Simulation summary

Calculations on Cs₂TlVF₆ in Fm3̄m, no. 225 with PBE yield a D_calc of 5.120 g/cm^3, an average nearest-neighbor distance of 2.318 Å, a lattice parameter a of 9.375 Å and an avg. NN distance at the V site (6 neighbors) of 1.970 Å. Measurements on it find a density of 5.38 g/cm³ (elpasolite, powder) and a = 9.234 Å (diffraction). Calculations on anatase TiO2 in I41/amd (+1% biaxial strain in the (110) plane) with PBEsol yield a lattice parameter a of 3.772 Å, a c lattice constant of 9.659 Å, a D_calc of 3.861 g/cm^3, an average nearest-neighbor distance of 1.933 Å, a minimum distance from O to its nearest neighbors of 1.933 Å and a longest O–neighbour distance in the first coordination sphere of 1.992 Å. Measurements on unstrained TiO2 (anatase, I41/amd) find a = 3.78, c = 9.51 Å (single crystal) and a density of 3.84 g/cm³. Calculations on Cs2TeSe2 in Cmc21 (+1.6% uniaxial strain along [010], other dimensions held) with GLLB-SC (remark: doubtful) yield a directional harmonic mean hole mass ⟨1/m_h*⟩⁻¹ of 2.325 mₑ. Calculations on LaTiGe in P4/nmm, no. 129 (on the lattice of YTiGe) with PBEsol yield a DOS near E_F (about ±0.2 eV) of 1.121 states/eV per atom. With PBEsol, we obtain for Ba2PbSb2 in Cmc21 (remark: doubtful: the gap is so narrow that the bands may be crossed or inverted) a calculated bandgap energy of 0.13 eV. With r2SCAN, we obtain for Ni₃Fe in R3̄m, no. 166 (+1% biaxial strain in the (11-20) plane) a calculated bandgap energy of 0.00 eV. Calculations on Pt₂Ru₃ in I4/mmm, no. 139 (+0.8% biaxial strain in the (001) plane) with PBE yield a DOS near E_F (about ±0.2 eV) of 1.176 states/eV per atom, a strain energy per atom of 2.596 meV/atom and an avg. in-plane stress (+ = tension) of 3.543 GPa. With PBEsol, we obtain for Na2O6IBr in Cm an avg. NN distance at the Na site (12 neighbors) of 3.182 Å. Calculations on Cu₂BaO₂ in I4₁/amd, no. 141 with PBEsol yield a D_calc of 6.113 g/cm^3, an average nearest-neighbor distance of 1.979 Å, a lattice parameter a of 5.674 Å, a c lattice constant of 10.01 Å and an avg. NN distance at the Ba site (4 neighbors) of 2.724 Å. When it is measured, a = 5.722, c = 10.064 Å (diffraction). Calculations on BaSr2Sn3O9 in P4/mmm (+0.8% biaxial strain in the (001) plane) with PET-OMAD-S+D3(BJ) (machine-learned potential) yield a strain energy per atom of 1.853 meV/atom and an avg. in-plane stress (+ = tension) of 2.722 GPa. With MEAM (force field), we obtain for MnFe₂Ni₂ in I4mm, no. 107 (+2% uniaxial strain along [001], other dimensions held) a strain energy per atom of 3.065 meV/atom and a σ_uniaxial (tensile > 0) of 4.176 GPa. With revPBE, we obtain for PdAu in R3̄m, no. 166 (remark: doubtful) a DOS near E_F (about ±0.2 eV) of 0.628 states/eV per atom.